We ran PBEsol on La2GaFeO6 (space group R-3) (remark: not the ground state) and found that its net magnetic moment is 0.50 μB per atom. We ran HSE06 on Mn2Ge (space group P63/mmc) (-0.5% biaxial strain in the (0001) plane) and found that its net magnetic moment is 2.77 μB per atom. When MnZn2CoSe4 (space group P-42m) (+1.5% [001] uniaxial strain, lateral dimensions fixed) is calculated with r2SCAN, the net magnetic moment is 1.00 μB per atom. When Mo3PdSe8 (space group R-3) is calculated with HSE06, the net magnetic moment is 0.33 μB per atom. When Ti2PdAg (space group Fm-3m) (at the lattice parameters of Sc2PdAg) is calculated with PBEsol, the net magnetic moment is 0.43 μB per atom. We ran HSE06 on Ni2Ag3 (space group R-3m) (on the lattice of Pt2Ag3) and found that its net magnetic moment is 0.43 μB per atom. We ran PBEsol+SOC on diiron silicide (space group P-3m1) (biaxial ε_∥ = +0.5%, (0001) plane) and found that its net magnetic moment is 0.67 μB per atom. We ran r2SCAN on CrTiHfN3 (space group Imm2) and found that its net magnetic moment is 0.37 μB per atom. We ran PBEsol on L21 MnCo2Sn (biaxial ε_∥ = +1.5%, (001) plane) and found that its net magnetic moment is 1.26 μB per atom. Experiment gives unstrained MnCo2Sn (Fm-3m) a saturation moment per atom of 1.27 μB (saturation magnetisation). We ran HISS on Sm2Rh6BC (space group Fm-3m) and found that its net magnetic moment is 0.93 μB per atom. When BaCu3O4 (space group Cmmm) is calculated with PBEsol+SOC, the net magnetic moment is 0.06 μB per atom. We ran PBEsol on dicobalt silicide (space group P-62m) (at the lattice parameters of Pd2Si) and found that its net magnetic moment is 0.67 μB per atom. When FePtNi10 (space group C2/m) (uniaxial strain ∥ [010]: -0.8%) is calculated with HISS, the net magnetic moment is 1.05 μB per atom. When Ba2RuZnO6 (space group Fm-3m) (uniaxial strain ∥ [111]: -1%) is calculated with PBEsol+SOC (remark: not the ground state), the net magnetic moment is 0.20 μB per atom. We ran LDA (VWN) on LaNiO2 (space group P4/mmm) (biaxial ε_∥ = -2%, (100) plane) and found that its net magnetic moment is 0.00 μB per atom. We ran LDA on Co2NiAl (space group P4/mmm) and found that its net magnetic moment is 0.74 μB per atom.